HSE predicts that BeZnSnGeP4 (I-4) has an E_f of -0.26 eV atom⁻¹.

GGA-PBEsol gives BaMgSnAs2 (Cmc2_1) an E_f of -0.69 eV atom⁻¹.

PET-MAD-S 1.6 (machine-learned potential) gives MgSc3Ru2 (P4/mmm) an E_f of -0.51 eV atom⁻¹.

HSE predicts that InAl2C (P6_3/mmc) (remark: doubtful: it includes the strain energy of another functional's geometry) has an E_f of -0.03 eV atom⁻¹.

LDA predicts that SrCaRuH6 (F-43m) has an E_f of -0.75 eV atom⁻¹.

r²SCAN+D3(BJ) predicts that a 2D form of SbSe2 (R-3m) (layer count 1) has an E_f of -0.09 eV atom⁻¹.

r²SCAN predicts that Ni6InSn (P-6m2) has an E_f of -0.11 eV atom⁻¹.

GGA-PBEsol gives pilsenite (Bi4Te3) (R-3m) an E_f of -0.16 eV atom⁻¹.

rev-vdW-DF2 gives Ta3NbSeS11 (Pm) an E_f of -0.97 eV atom⁻¹.

OFR2 predicts that α-TiO (C2/m) (remark: doubtful: it includes the strain energy of another functional's geometry) has an E_f of -2.65 eV atom⁻¹. In experiments on it, the formation enthalpy is -542.6 kJ/mol (298 K, Kubaschewski thermochemical tables).

TM predicts that Sc2PdSi2 (P4/mbm) (remark: doubtful: it includes the strain energy of another functional's geometry) has an E_f of -0.99 eV atom⁻¹.

r²SCAN gives Sr2La2O5 (Cmce) an E_f of -3.31 eV atom⁻¹.

r²SCAN+rVV10 gives NbAlC (P4/nmm) an E_f of -0.31 eV atom⁻¹.

r²SCAN+rVV10 gives Bi2SSe2 (Pnma) an E_f of -0.46 eV atom⁻¹.

r²SCAN predicts that Y4RhAl (F-43m) has an E_f of -0.56 eV atom⁻¹.

r²SCAN-L predicts that WMoSe2Te2 (Cm) (remark: doubtful: it includes the strain energy of another functional's geometry) has an E_f of -0.39 eV atom⁻¹.